{"formula": "TiMo2VTe8", "sg": "Pm, No. 6", "case": "under biaxial strain of -2.4% in the (001) plane", "xc": "vdW-DF-cx", "calculated band gap [eV]": 0.00}
{"formula": "GaBNP", "sg": "Pmn21", "xc": "MS2", "calculated smallest direct gap [eV]": 2.014}
{"formula": "hexagonal BN", "case": "+3% [11-20] uniaxial strain", "xc": "GFN1-xTB (tight binding)", "volume [Å³ per atom]": 9.4, "experimental value": "unstrained BN (P63/mmc): volume 9.04 Å³/atom (diffraction)"}
{"formula": "GeInSbTe4", "case": "sheet", "xc": "PBE", "remark": "doubtful", "electron affinity [eV]": 4.85}
{"formula": "VTaNbC3", "sg": "P3m1", "xc": "PBEsol", "density of states within about 0.2 eV of the Fermi level [states/eV per atom]": 0.408, "Drude plasma energy (mean over directions) [eV]": 5.369, "Drude plasma energy (in the basal plane) [eV]": 5.418, "Drude plasma energy (along c) [eV]": 5.270, "resistivity times mean free path, ρλ (mean over directions) [10⁻¹⁶ Ω m²]": 9.225, "resistivity times mean free path, ρλ (in the basal plane) [10⁻¹⁶ Ω m²]": 8.985}
{"formula": "WAlCrN3", "sg": "R32, No. 155", "xc": "SevenNet-l3i5 (machine-learned potential)", "energy of formation [eV per atom]": -0.49}
{"formula": "InN", "sg": "F-43m", "xc": "r²SCAN", "shear modulus (Hill average) [GPa]": 55.26, "Young's modulus (Hill average) [GPa]": 146.4, "elastic constant C11 [GPa]": 177.5, "elastic constant C12 [GPa]": 119.7, "elastic constant C44 [GPa]": 85.12, "Poisson's ratio (Hill average)": 0.324}
{"formula": "Pb2GeSiO8", "sg": "C2/m", "xc": "PET-MAD-S 1.6 (machine-learned potential)", "volume [Å³ per atom]": 11.2}